Simulation summary

Calculations on Pt₃Te₈ in P3̄m1, trigonal with r2SCAN yield a volume of 27.0 Å³/atom. Calculations on ZrSi2-type LuGe₂ with r2SCAN yield a density of 8.83 g/cm³, an energy above competing phases of 8 meV/atom, a cohesive energy of 4.60 eV/atom and a states at Fermi level of 0.38 per eV per atom. With HSE06, we obtain for Sr3Ag2S4 in P63mc a calculated band gap of 2.66 eV. Calculations on LiCaMg₄Cr₄Si₅O₂₄As in C2, monoclinic with r2SCAN+U yield a formation energy of -2.79 eV/atom. With PBEsol, we obtain for Nb₅Ge₃ in I4/mcm, tetragonal a density of 8.61 g/cm³, an energy above competing phases of -35 meV/atom and a states at Fermi level of 0.44 per eV per atom. Experiment gives it a density of 8.55 g/cm³ (W5Si3 type, X-ray density). With r2SCAN, we obtain for Ga₂RuCo in Fm3̄m, cubic a volume of 12.7 Å³/atom. Calculations on Sr₂₁B₆N₂₀ in Pm, monoclinic with r2SCAN yield a density of 4.30 g/cm³, an energy above competing phases of 43 meV/atom and a cohesive energy of 4.65 eV/atom. With r2SCAN, we obtain for the (0 0 1) face of MoTa₆PdLa₈O₃₂ in P1, triclinic a surface energy of 1.11 J/m2. With HSE06 with spin-orbit coupling, we obtain for Al₅Ga₃Sb₈ in P4̄, tetragonal a calculated band gap of 1.21 eV. With G0W0 with the Bethe-Salpeter equation (from r2SCAN), we obtain for CrSn₂O₁₂P₂ in P1̄, triclinic a calculated optical gap by G0W0 and the Bethe-Salpeter equation of 2.98 eV, an energy of the lowest direct exciton by G0W0 and the Bethe-Salpeter equation of 2.99 eV and a calculated binding energy of the exciton that the optical gap counts of 2.08 eV. With r2SCAN, we obtain for the (1 1 0) face of AlCsS₂ in C2/c, monoclinic a surface energy of 0.14 J/m2. With r2SCAN+rVV10, we obtain for defect chalcopyrite Al₂CdTe₄ a volume of 32.3 Å³/atom. With r2SCAN+rVV10, we obtain for Ba4Ti2O7(O2) in P4/nmm a volume of 14.8 Å³/atom. With the study of a defect (r2SCAN, along one configuration coordinate), we obtain for C on N's site in GaAl3N4 in Pmn21 a room-temperature width of the acceptor's emission band of 0.55 eV and a defect's Huang-Rhys factor of 8.6. Calculations on the (011̄2) face of HgMgTe₂ in R3̄m, rhombohedral with r2SCAN+rVV10 yield a surface energy of 0.26 J/m2. With r2SCAN+rVV10, we obtain for rock salt manganese(II) oxide a density of 5.53 g/cm³ and a cohesive energy of 5.07 eV/atom. As measured, it has a density of 5.39 g/cm³ (single crystal, 298 K) and a cohesive energy of 918.8 kJ/mol (atomization enthalpy from thermochemical formation enthalpies). With r2SCAN, we obtain for the (1 0 0) face of P₄O₆ (phosphorus trioxide) in Cmcm, orthorhombic a surface energy of 0.02 J/m2. Calculations on Y2Sn3S6 in C2/m with HSE06+D3 yield a calculated least direct gap of 1.96 eV, a calculated band gap with spin-orbit coupling of 1.77 eV, a density of 4.48 g/cm³ and an energy above competing phases of 110 meV/atom. With PBEsol, we obtain for Ac₃O₄ in P3̄m1, trigonal a formation energy of -3.18 eV/atom. Calculations on CS₁₄ in R3̄m, rhombohedral with r2SCAN+rVV10 yield a calculated least direct gap of 2.73 eV. With r2SCAN, we obtain for the neutral V(O) defect in Si₅O₂₅As₆ in R3̄, rhombohedral (O-rich) a formation energy of 2.27 eV. With r2SCAN+rVV10, we obtain for Al₂Ga₂ZnMgTe₂Se₆ in P3m1, trigonal a volume of 25.2 Å³/atom. Calculations on Hf₅BN₃ in Cm, monoclinic with r2SCAN yield a net magnetic moment of 0.00 μB/atom. Calculations on Sc₄CsGeS₄ in R3̄m, rhombohedral with r2SCAN yield a surface energy of the lowest termination of the easiest face of 0.34 J/m² and a work function of the lowest termination of the easiest face of 2.04 eV. With r2SCAN, we obtain for the (0001) face of Bi₂S₃ (bismuth sulfide) in R3̄m, rhombohedral a surface energy of 0.03 J/m2. Calculations on Zn3Si5C2N6 in I-43m with DD-r2SCANH with spin-orbit coupling yield a calculated band gap of 4.55 eV. With r2SCAN, we obtain for Al₅NiCo₂Fe₂ in P4/mmm, tetragonal a calculated band gap of 0.00 eV. Calculations on AlMgBO₄ in P1, triclinic with HSE06 yield a calculated least direct gap of 7.62 eV. Calculations on MnPt2Cu in P4/mmm with r2SCAN yield a volume of 14.1 Å³/atom. Calculations on Ba3Ru4O16 in P-4 with r2SCAN (remark: the magnetic order is undecided) yield a net magnetic moment of 0.26 μB/atom. With r2SCAN, we obtain for pyrochlore Mn₂Y₂O₇ a largest atomic moment of 2.58 μB, a magnetisation of 0.58 T and a lead of parallel spins over the best other order of 1 meV per magnetic atom. As measured, Mn2Y2O7 (Fd-3m) has a saturation moment per atom of 0.4818 μB (powder, 5 K, magnetization versus field). Calculations on BeBaSiO₂F₄ in P2₁, monoclinic with r2SCAN yield a formation energy of -3.60 eV/atom.